First-principles data

BLYP predicts that alpha-AlF3 (R-3c) has a cell volume per atom of 12.2 Å^3/atom. Measurements on it find a volume of 10.90 Å³/atom (diffraction).

GGA-PBEsol gives MoSi2C3 (P3m1) a cell volume per atom of 11.1 Å^3/atom.

r2SCAN+D4 predicts that Zn2CaSb2 (P-3m1) ((0001) biaxial strain, ε = -1.5%) has a cell volume per atom of 24.6 Å^3/atom. As measured, unstrained Zn2CaSb2 (P-3m1) has a volume of 25.50 Å³/atom (diffraction).

GGA-PBEsol gives CuPt (P63/mmc) a cell volume per atom of 14.8 Å^3/atom.

SevenNet-l3i5 (machine-learned potential) gives TiF2 (Fm-3m) a cell volume per atom of 11.6 Å^3/atom. In experiments on TiF2 (Fm-3m), the volume is 11.42 Å³/atom (diffraction).

PET-MAD-S 1.6 (machine-learned potential) gives hexagonal ZnTe (P63mc) ((0001) biaxial strain, ε = -1.2%) a cell volume per atom of 28.0 Å^3/atom. When unstrained ZnTe (P63mc) is measured, the volume is 27.59 Å³/atom (diffraction).

r²SCAN predicts that AgIr (P-6m2) has a cell volume per atom of 15.6 Å^3/atom.

PET-MAD-S 1.6 (machine-learned potential) predicts that 2H-GaCuO2 has a cell volume per atom of 10.9 Å^3/atom. As measured, GaCuO2 (R-3m) has a volume of 11.32 Å³/atom (diffraction).

Tersoff (force field) gives GeSi3 (P3m1) ((0001) biaxial strain, ε = -1%) a cell volume per atom of 20.3 Å^3/atom.

PET-OMAD-S (machine-learned potential) gives RbO (P63/mmc) a cell volume per atom of 20.5 Å^3/atom.

GGA-PBEsol gives rock-salt LuS (Fm-3m) ((001) biaxial strain, ε = +0.75%) a cell volume per atom of 18.9 Å^3/atom. When unstrained LuS (Fm-3m) is measured, the volume is 19.12 Å³/atom (diffraction).

PET-OMat-S (machine-learned potential) gives AlGa2PAs2 (I-4m2) a cell volume per atom of 22.7 Å^3/atom.

PET-OMAD-S (machine-learned potential) predicts that BeMg3 (P63/mmc) has a cell volume per atom of 18.3 Å^3/atom.

GGA-PBEsol predicts that HfSiC2 (P-4m2) ((001) biaxial strain, ε = +1%) has a cell volume per atom of 13.1 Å^3/atom.

GGA-PBEsol gives LuMg (R-3m) a cell volume per atom of 24.9 Å^3/atom. When LuMg (Pm-3m) is measured, the volume is 25.89 Å³/atom (diffraction).

PET-OMAD-S (machine-learned potential) predicts that TlI (Fm-3m) has a cell volume per atom of 40.6 Å^3/atom. In the lab, TlI (Pm-3m) shows a volume of 36.99 Å³/atom (diffraction).

revPBE+D3(BJ) gives B1 CaSe (P = 1.5 GPa) a cell volume per atom of 24.6 Å^3/atom.

GGA-PBE predicts that MgCdTe2 (R3m) has a cell volume per atom of 35.3 Å^3/atom.

PET-OMAD-S (machine-learned potential) predicts that AlGa2N3 (P3m1) ((0001) biaxial strain, ε = -1%) has a cell volume per atom of 10.9 Å^3/atom.

GGA-PBEsol predicts that AlInPAs (P3m1) has a cell volume per atom of 24.1 Å^3/atom.

rVV10 gives γ-CuTi-type AgZr a cell volume per atom of 20.6 Å^3/atom. As measured, it has a volume of 19.85 Å³/atom (diffraction).

GGA-PBEsol gives rock-salt TiN (Fm-3m) a cell volume per atom of 9.3 Å^3/atom. In the lab, TiN (Fm-3m) shows a volume of 9.51 Å³/atom (diffraction).

PET-OMAD-S (machine-learned potential) gives BeTa2 (I4/mcm) a cell volume per atom of 14.5 Å^3/atom.

PET-OMAD-S (machine-learned potential) predicts that delafossite InCuO2 has a cell volume per atom of 13.7 Å^3/atom. Experiment gives InCuO2 (R-3m) a volume of 13.60 Å³/atom (diffraction).